{"compound": "MoO2", "space_group": "Fm-3m", "expt.": "MoO2 (distorted rutile, P21/c): density 6.47 g/cm³", "method": "r2SCAN+D3(BJ)", "ρ [g/cm^3]": 7.142, "nearest-neighbor distance averaged over all atoms [angstrom]": 2.130, "a [angstrom]": 4.919, "closest interatomic contact involving molybdenum [angstrom]": 2.130}
{"compound": "orthorhombic CdMgNiO3", "space_group": "Cmcm", "method": "GGA-PBEsol", "ρ [g/cm^3]": 5.936, "nearest-neighbor distance averaged over all atoms [angstrom]": 2.030, "a [angstrom]": 3.989, "b lattice parameter [angstrom]": 15.92, "unit-cell parameter c [angstrom]": 4.288, "Ni-site bond length averaged over the 4 nearest neighbours [angstrom]": 2.030}
{"compound": "wurtzite MgSe", "expt.": "a = 4.145, c = 6.723 Å (hexagonal); MgSe (rock salt, Fm-3m): density 4.2 g/cm³", "method": "GGA-PBEsol", "ρ [g/cm^3]": 3.280, "nearest-neighbor distance averaged over all atoms [angstrom]": 2.569, "a [angstrom]": 4.220, "unit-cell parameter c [angstrom]": 6.782, "Mg-site bond length averaged over the 4 nearest neighbours [angstrom]": 2.571}
{"compound": "monoclinic NiPS4", "space_group": "C2/m", "method": "rVV10", "ρ [g/cm^3]": 3.094, "nearest-neighbor distance averaged over all atoms [angstrom]": 2.109, "a [angstrom]": 10.81, "b lattice parameter [angstrom]": 7.325, "unit-cell parameter c [angstrom]": 5.908, "conventional-cell β [°]": 90.66}
{"compound": "RuNbO4", "space_group": "I-4m2", "method": "GGA-PBE", "ρ [g/cm^3]": 5.639, "nearest-neighbor distance averaged over all atoms [angstrom]": 2.009, "a [angstrom]": 3.972, "unit-cell parameter c [angstrom]": 9.632, "closest interatomic contact involving ruthenium [angstrom]": 2.027}
{"compound": "cubic HfSiV2", "space_group": "Fm-3m", "method": "GGA-PBEsol", "remark": "doubtful", "ρ [g/cm^3]": 8.980, "nearest-neighbor distance averaged over all atoms [angstrom]": 2.646, "a [angstrom]": 6.110, "Hf-site bond length averaged over the 8 nearest neighbours [angstrom]": 2.646}
{"compound": "monoclinic Pb3Se3SnTe", "space_group": "Pm", "method": "rev-vdW-DF2", "ρ [g/cm^3]": 7.534, "nearest-neighbor distance averaged over all atoms [angstrom]": 3.028, "a [angstrom]": 4.447, "b lattice parameter [angstrom]": 4.404, "unit-cell parameter c [angstrom]": 12.44, "conventional-cell β [°]": 90.30}
{"compound": "tetragonal ordered Ta1.5Nb0.5S5", "space_group": "P4mm", "method": "GGA-PBE", "ρ [g/cm^3]": 3.297, "nearest-neighbor distance averaged over all atoms [angstrom]": 2.331, "a [angstrom]": 6.506, "unit-cell parameter c [angstrom]": 11.38, "S-site bond length averaged over the 2 nearest neighbours [angstrom]": 2.351}
{"compound": "rhombohedral AlO3Y", "space_group": "R32", "expt.": "AlO3Y (perovskite, Pnma): density 5.35 g/cm³ (from unit-cell volume)", "method": "GGA-PBEsol", "ρ [g/cm^3]": 4.811, "nearest-neighbor distance averaged over all atoms [angstrom]": 2.007, "a [angstrom]": 5.335, "unit-cell parameter c [angstrom]": 13.77, "Y-site bond length averaged over the 6 nearest neighbours [angstrom]": 2.257}
{"compound": "monoclinic B3N8Ta3", "space_group": "Pm", "method": "GGA-PBE", "ρ [g/cm^3]": 7.189, "nearest-neighbor distance averaged over all atoms [angstrom]": 1.700, "a [angstrom]": 7.059, "b lattice parameter [angstrom]": 3.002, "unit-cell parameter c [angstrom]": 8.256, "conventional-cell β [°]": 114.9}
{"compound": "AlZrN2", "space_group": "R-3m", "method": "GGA-PBEsol", "ρ [g/cm^3]": 5.985, "nearest-neighbor distance averaged over all atoms [angstrom]": 2.121, "a [angstrom]": 3.028, "unit-cell parameter c [angstrom]": 15.33, "Zr-site bond length averaged over the 6 nearest neighbours [angstrom]": 2.267}
{"compound": "hexagonal ordered W0.5Mo0.5Te2", "space_group": "P-6m2", "method": "rVV10", "ρ [g/cm^3]": 8.220, "nearest-neighbor distance averaged over all atoms [angstrom]": 2.767, "a [angstrom]": 3.597, "unit-cell parameter c [angstrom]": 14.24, "Te-site bond length averaged over the 3 nearest neighbours [angstrom]": 2.767}
{"compound": "NbCoSn", "space_group": "F-43m", "system": "-0.75% biaxial strain in the (001) plane", "expt.": "unstrained NbCoSn (MgAgAs type, F-43m): density 8.54 g/cm³ (X-ray density)", "method": "GGA-PBEsol", "ρ [g/cm^3]": 8.880, "nearest-neighbor distance averaged over all atoms [angstrom]": 2.542, "smallest first-neighbour distance of cobalt [angstrom]": 2.542, "longest Co–neighbour distance in the first coordination sphere [angstrom]": 2.542, "out-of-plane strain ε⊥ for the (001) orientation [%]": 0.486}
{"compound": "4H diamond (C)", "space_group": "P63/mmc", "expt.": "C (hexagonal diamond, P63/mmc): density 3.51 g/cm³ (theoretical density)", "method": "GGA-PBE", "ρ [g/cm^3]": 3.494, "nearest-neighbor distance averaged over all atoms [angstrom]": 1.545, "a [angstrom]": 2.519, "unit-cell parameter c [angstrom]": 8.308, "C-site bond length averaged over the 4 nearest neighbours [angstrom]": 1.548}
{"compound": "NaYNi4Si2", "space_group": "P-6m2", "method": "GGA-PBEsol", "ρ [g/cm^3]": 5.184, "nearest-neighbor distance averaged over all atoms [angstrom]": 2.434, "a [angstrom]": 3.935, "unit-cell parameter c [angstrom]": 9.623, "Y-site bond length averaged over the 14 nearest neighbours [angstrom]": 3.038}
{"compound": "trigonal P2SiZn", "space_group": "P3m1", "expt.": "P2SiZn (I-42d): density 3.39 g/cm³ (X-ray)", "method": "GGA-PBEsol", "ρ [g/cm^3]": 3.417, "nearest-neighbor distance averaged over all atoms [angstrom]": 2.250, "a [angstrom]": 3.746, "unit-cell parameter c [angstrom]": 6.214, "mean first-shell distance ⟨R⟩ for the P site [angstrom]": 2.330}
{"compound": "hexagonal H3O3Sc", "space_group": "P6_3/m", "expt.": "H3O3Sc (Im-3): density 2.65 g/cm³", "method": "GGA-PBEsol", "ρ [g/cm^3]": 3.021, "nearest-neighbor distance averaged over all atoms [angstrom]": 1.156, "a [angstrom]": 6.263, "unit-cell parameter c [angstrom]": 3.106, "Sc-site bond length averaged over the 12 nearest neighbours [angstrom]": 2.361}
{"compound": "InSbS2", "space_group": "R-3m", "method": "GGA-PBEsol", "ρ [g/cm^3]": 5.281, "nearest-neighbor distance averaged over all atoms [angstrom]": 2.827, "a [angstrom]": 3.988, "unit-cell parameter c [angstrom]": 20.59, "In-site bond length averaged over the 6 nearest neighbours [angstrom]": 2.969}
{"compound": "tetragonal GaN4Pb2Ta", "space_group": "P4mm", "method": "GGA-PBEsol", "ρ [g/cm^3]": 10.21, "nearest-neighbor distance averaged over all atoms [angstrom]": 2.056, "a [angstrom]": 3.900, "unit-cell parameter c [angstrom]": 7.713, "mean first-shell distance ⟨R⟩ for the Pb site [angstrom]": 2.618}
{"compound": "monoclinic CdO2Sn", "space_group": "Cm", "method": "rVV10", "ρ [g/cm^3]": 6.573, "nearest-neighbor distance averaged over all atoms [angstrom]": 2.203, "a [angstrom]": 5.340, "b lattice parameter [angstrom]": 4.800, "unit-cell parameter c [angstrom]": 10.40, "conventional-cell β [°]": 94.44}
{"compound": "hexagonal GaP", "space_group": "P-6m2", "expt.": "GaP (zinc blende, F-43m): density 4.138 g/cm³", "method": "GGA-PBE", "ρ [g/cm^3]": 4.698, "nearest-neighbor distance averaged over all atoms [angstrom]": 2.615, "a [angstrom]": 3.596, "unit-cell parameter c [angstrom]": 3.178, "closest interatomic contact involving gallium [angstrom]": 2.615}
{"compound": "hexagonal PdSe", "space_group": "P6_3/mmc", "expt.": "PdSe (P42/m): density 7.8 g/cm³", "method": "r²SCAN", "ρ [g/cm^3]": 8.360, "nearest-neighbor distance averaged over all atoms [angstrom]": 2.644, "a [angstrom]": 3.835, "unit-cell parameter c [angstrom]": 5.782, "Se-site bond length averaged over the 6 nearest neighbours [angstrom]": 2.644}
{"compound": "orthorhombic O5SeSn", "space_group": "Pnma", "method": "GGA-PBE", "ρ [g/cm^3]": 3.881, "nearest-neighbor distance averaged over all atoms [angstrom]": 1.734, "a [angstrom]": 12.02, "b lattice parameter [angstrom]": 5.607, "unit-cell parameter c [angstrom]": 7.049, "Se-site bond length averaged over the 4 nearest neighbours [angstrom]": 1.664}
{"compound": "CdI2-type Cl2Mg", "expt.": "a = 3.641, c = 5.927 Å (diffraction); Cl2Mg (R-3m): density 2.316 g/cm³ (293 K)", "method": "PBE+D3(BJ)", "ρ [g/cm^3]": 2.377, "nearest-neighbor distance averaged over all atoms [angstrom]": 2.504, "a [angstrom]": 3.621, "unit-cell parameter c [angstrom]": 5.855, "Cl-site bond length averaged over the 3 nearest neighbours [angstrom]": 2.504}